First-principles data

* BiSbTe₂ (P3m1), biaxial ε∥ = -3.6%, (0001) plane: PBE+D3(BJ) (remark: without LO-TO splitting) highest Γ-point phonon frequency 171 cm⁻¹
* CsTlAs₂F₁₂ (P-1): PBEsol (remark: without LO-TO splitting) highest Γ-point phonon frequency 671 cm⁻¹
* zinc blende CuCl (F-43m), uniaxially strained by +1.5% along [110]: PET-OMAD-S+D3(BJ) (machine-learned potential) (remark: without LO-TO splitting) highest Γ-point phonon frequency 196 cm⁻¹ [experiment: unstrained CuCl (F-43m): highest zone-centre phonon 173 cm⁻¹ (single crystal, 80 K, Raman)]
* HfTiSe₄ (I4₁/amd): PBEsol (remark: without LO-TO splitting) highest Γ-point phonon frequency 366 cm⁻¹
* FeCo₉ (Amm2): PET-OMat-S (machine-learned potential) (remark: without LO-TO splitting) highest Γ-point phonon frequency 271 cm⁻¹
* TiSiO4 (F-43m), +3.6% shear strain between [110] and [001]: PET-MAD-S 1.6 (machine-learned potential) (remark: without LO-TO splitting) highest Γ-point phonon frequency 1058 cm⁻¹
* TeSe₃ (P4/mmm), uniaxially strained by -0.8% along [001]: PBEsol (remark: without LO-TO splitting) highest Γ-point phonon frequency 166 cm⁻¹
* Al₄Sb₃As (Amm2), biaxial ε∥ = +0.8%, (001) plane: PBE (remark: without LO-TO splitting) highest Γ-point phonon frequency 336 cm⁻¹
* Cd₃SSe₂ (I-4m2): PBE (remark: without LO-TO splitting) highest Γ-point phonon frequency 245 cm⁻¹
* SnSi₃Ge₄ (Amm2): LDA (remark: without LO-TO splitting) highest Γ-point phonon frequency 402 cm⁻¹
* cubic NbC: PET-OMat-S (machine-learned potential) (remark: without LO-TO splitting) highest Γ-point phonon frequency 476 cm⁻¹ [experiment: zone-centre TO phonon 17 THz (zone-centre optical mode, TO and LO not distinguished)]
* TiAl (P4/nmm), uniaxially strained by -0.5% along [100]: MEAM (force field) (remark: without LO-TO splitting) highest Γ-point phonon frequency 358 cm⁻¹